DFT results

## Ga<sub>3</sub>AlP<sub>4</sub> [Cm], +3% biaxial strain in (001), no Poisson relaxation
HSE06@PBE results
theoretical lowest direct bandgap: 1.845 eV

## TiC [P-6m2]
PBE results
average volume per atom: 10.8 Å^3/atom
measured: TiC (Fm-3m): volume = 10.13 Å³/atom (diffraction)

## Ni<sub>4</sub>GeSi<sub>3</sub> [R3], -2% biaxial strain parallel to (0001)
PBE results
theoretical energy gap: 0.00 eV

## NbAl<sub>2</sub> [Fm-3m]
PBE results
remark: doubtful
⟨v<sub>F</sub>⟩: 3.735 10⁵ m/s